Calculated properties

Q: What does SevenNet-0 (machine-learned potential) give for CaSbO<sub>2</sub>Cl in P2<sub>1</sub>/m, #11?
A: The K<sub>0</sub> is 42 GPa.

Task: estimate the GGA-PBEsol result for Rb<sub>2</sub>In<sub>2</sub>As<sub>2</sub>O in C2/m, #12.
Answer: ΔH<sub>f</sub> -0.74 eV atom⁻¹

Task: estimate the GGA-PBEsol result for AlInGaAsP2 in C2221.
Answer: K<sub>0</sub> 74 GPa

Q: What does GW (G0W0@HSE06) give for ordered ZnSn<sub>0.5</sub>Si<sub>0.5</sub>P<sub>2</sub> in I-4, #82?
A: The calculated band gap is 2.20 eV.

Task: estimate the GGA-PBEsol result for elpasolite-type Cs<sub>2</sub>NaAlF<sub>6</sub>.
Answer: average volume per atom 15.8 Å^3/atom
Experimentally, Cs2NaAlF6 (R-3m) has a volume of 16.46 Å³/atom (diffraction).

Q: What does HSE give for Ag<sub>3</sub>O<sub>2</sub> in R-3m, #166?
A: The average volume per atom is 17.5 Å^3/atom.

Task: estimate the r²SCAN result for SrAgIn in C2/m.
Answer: λ<sub>e</sub>-ph 0.398 and electronic MFP λ<sub>e</sub> (T = 300 K) 7.014 nm

Task: estimate the GGA-PBEsol result for NaAg<sub>2</sub>ScCl<sub>6</sub> in R-3, #148.
Answer: ΔH<sub>f</sub> -1.42 eV atom⁻¹

Task: estimate the GGA-PBEsol result for Ru<sub>3</sub>Rh<sub>2</sub>Al<sub>5</sub> in P2/m, #10 (remark: without LO-TO splitting).
Answer: ω<sub>max</sub>(Γ) 364 cm^-1

Q: What does PET-OMAD-S (machine-learned potential) give for Zr<sub>2</sub>PtPdGe<sub>2</sub> in P-6m2, #187?
A: The frequency of the lowest Γ-point optical mode (negative values denote imaginary frequencies) is -108.4 cm^-1.

Q: What does HSE give for ordered Mg<sub>0.75</sub>Zn<sub>0.25</sub>Te in Cm, #8?
A: The ΔH<sub>f</sub> is -0.92 eV atom⁻¹.

Q: What does MS0 give for NiAs-type MgSe in P6<sub>3</sub>/mmc, #194?
A: The average volume per atom is 20.5 Å^3/atom.